Computed values

DFT (LDA) run on rutile IrO2 finished: density of states within about 0.4 eV of the Fermi level = 0.466 states/eV per atom
DFT-PBEsol run on Ti6GaAl5 (C2/m, no. 12), (001)-oriented surface, d_slab = 11.8 Å finished: density of states within about 0.2 eV of the Fermi level = 0.894 states/eV per atom
PET-OMat-S (machine-learned potential) run on FePd (R-3m) finished: formation energy = 0.0 eV/atom
DFT-PBE run on WC-type NbN (P-6m2) finished: volume = 11 Å³/atom [experiment: volume 10.44 Å³/atom (diffraction)]
DFT-PBEsol run on Zn2CdHgS4 (P-42m, no. 111) finished: hole mass (harmonic mean over directions) = 0.270 m_e, shear modulus (Hill average) = 20.50 GPa, Young's modulus (Hill average) = 55.86 GPa, highest zone-centre vibration of the computed cell = 308.0 cm⁻¹, energy of mixing from CdHg3S4 and Zn3CdS4 in the P-43m structure = 4.822 meV/atom, Poisson's ratio (Hill average) = 0.363
PBE+D3(BJ) run on AgSiF6 (P-1, no. 2), two-dimensional crystal, 1L finished: density of states within about 0.2 eV of the Fermi level = 0.646 states/eV per atom
r²SCAN+SOC run on β-Sn (I41/amd, no. 141), (100)-oriented surface, d_slab = 8.7 Å finished: density of states within about 0.2 eV of the Fermi level = 0.511 states/eV per atom
RPBE run on InCu3O2 (R-3m) (remark: doubtful: it includes the strain energy of another functional's geometry) finished: formation energy = -0.3 eV/atom
DFT-PBE run on AlIn3PAs3 (Pm, no. 6) finished: volume = 27 Å³/atom
DFT-PBE run on InCl, two-dimensional crystal finished: electron affinity = 2.5 eV
PBEsol+D3(BJ) run on GaAlO3 (R3c, no. 161), (11-20)-oriented surface, d_slab = 4.9 Å finished: electron affinity = 4.8 eV
rVV10 run on WMo3Se4Te4 (P3m1, no. 156), substitutional S impurity at the Te site (site 2 of 4), 1-in-12 replacement finished: lattice constant a = 3.455 Å, lattice constant c = 27.36 Å, mean distance from the doped site to its 3 nearest neighbours = 2.440 Å, change in volume per atom = -1.188 %
AM05 run on ordered In0.5Ga0.5P (P3m1, no. 156), (11-20)-oriented surface, d_slab = 4.0 Å (remark: doubtful: it includes the strain energy of another functional's geometry) finished: surface energy = 0.5 J/m2
SevenNet-l3i5 (machine-learned potential) run on ScIn3O6 (R3, no. 146) finished: volume = 13 Å³/atom
DFT-PBEsol run on GeSi2N4 (Cc, no. 9), substitutional B impurity at the Si site (site 2 of 2), 25% B-doped finished: lattice constant a = 6.394 Å, lattice constant b = 9.239 Å, lattice constant c = 5.602 Å, mean distance from the doped site to its 4 nearest neighbours = 1.606 Å, change in volume per atom = -5.087 %
PBE+D3(BJ) run on ordered AlP0.5As0.5 (R3m, no. 160), neutral Al vacancy (next to 3 As and 1 P), in-plane biaxial strain of +1%, (0001) orientation (pseudocubic {111}), 64-atom simulation cell, elemental phases as reference (remark: doubtful: it includes the strain energy of another functional's geometry) finished: formation energy = 4.3 eV
DFT-PBEsol run on MgZn5O6 (P31m, no. 157), (10-10)-oriented surface, d_slab = 4.9 Å finished: surface energy = 1.1 J/m2
PBE0@PBE run on wurtzite ZnO, (10-10)-oriented surface, d_slab = 5.7 Å finished: ionization potential = 7.8 eV [experiment: ionisation energy 7.82 eV ((10-10) face)]
DFT-PBE run on bcc Nb, neutral interstitial N atom, supercell size: 32 atoms, reference: pure elements finished: formation energy = -2.5 eV
DFT-PBEsol run on ordered Ta0.5Nb0.5C (P-6m2, no. 187), neutral Ta vacancy, supercell size: 36 atoms, reference: pure elements finished: formation energy = 4.6 eV
DFT-PBE run on AlCu2InO4 (P-3m1, no. 164), (11-20)-oriented surface, d_slab = 6.2 Å finished: mean distance to the nearest neighbour = 1.867 Å, distance between the film's outermost nuclei = 5.195 Å, shortest distance between two atoms = 1.818 Å
DFT-PBE run on MgZnSSe (P3m1, no. 156), (11-20)-oriented surface, d_slab = 10.1 Å finished: mean distance to the nearest neighbour = 2.397 Å, distance between the film's outermost nuclei = 8.723 Å, shortest distance between two atoms = 2.285 Å
rigid-ion Morse (force field) run on Al2O3 (R3m, no. 160), (11-20)-oriented surface, d_slab = 9.1 Å finished: surface energy = 2.5 J/m2 [experiment: Al2O3 (phase not stated): mean surface energy 0.905 J/m² (face)]
DFT-PBE run on GaAl6BP8 (P-42m, no. 111), neutral P vacancy (next to 3 Al and 1 Ga), 32 atoms/cell finished: mean outward shift of the defect site's first shell of neighbours = -0.183 Å, largest shift of a host atom = 0.374 Å